| compound | symmetry | case | method | result | measured |
|---|---|---|---|---|---|
| Sn$_4$CaSe$_5$ | R$\bar{3}$m, rhombohedral | - | PET-OMat-S (machine-learned potential) | volume 27.8 Å³ per atom | - |
| Nb$_2$TaTi$_3$GeSi$_2$ | Amm2, orthorhombic | - | r²SCAN | volume 16.0 Å³ per atom | - |
| Ag$_6$Au$_2$Ti | P$\bar{1}$, triclinic | at the lattice parameters of MnAu$_2$Ag$_6$ | PBEsol | mean distance to the nearest neighbour 2.806 Å; mean distance from the Ti site to its 12 nearest neighbours 2.838 Å | - |
| SnZnCu$_2$S$_4$ | Ama2, orthorhombic | ε = +2.4% along [100], all other strain components zero | HSE06 | calculated band gap 0.00 eV | - |
| CoPdHf | I4mm, tetragonal | - | BEEF-vdW | density of states within about 0.2 eV of the Fermi level 0.739 states/eV per atom; mean Fermi velocity 2.540 10⁵ m/s; spin polarisation near the Fermi level -14.08 %; largest spin moment on one atom 1.163 μB | - |
| Li2CdSiSe2Te2 | Fmm2 | - | PBEsol | density 4.455 g/cm³; mean distance to the nearest neighbour 2.456 Å; lattice constant a 8.240 Å; lattice constant b 8.609 Å; lattice constant c 11.93 Å; mean distance from the Li site to its 4 nearest neighbours 2.600 Å | - |
| CuCo$_3$MoTa | R3m, rhombohedral | - | r2SCAN+rVV10 | net magnetic moment 1.10 μB per atom | - |
| HfTiP | P-62m | -0.5% uniaxial strain along [11-20] | r²SCAN | reflectance at 589 nm 61.64 %; refractive index at 589 nm 3.085; extinction coefficient at 589 nm 3.934; refractive index at 193 nm 2.316; extinction coefficient at 193 nm 2.010 | - |
| MgGeN2 | Cm | - | DD-r2SCANH | calculated smallest direct gap 3.335 eV | MgGeN2 (Pna21): band gap 4.28 eV (film, optical transmittance) |
| Al$_4$Ni | I4/m, tetragonal | -2.4% (001) biaxial strain | r²SCAN | volume 13.8 Å³ per atom | - |
| C6H11NO5 | P1 | at 1 GPa | LDA | volume 7.2 Å³ per atom | C6H11NO5 (P1) at ambient pressure: volume 8.15 Å³/atom (150 K, diffraction) |
| HfCu$_2$P$_2$ | P$\bar{3}$m1, trigonal | -1.5% (0001) biaxial strain | optB88-vdW | volume 15.3 Å³ per atom | - |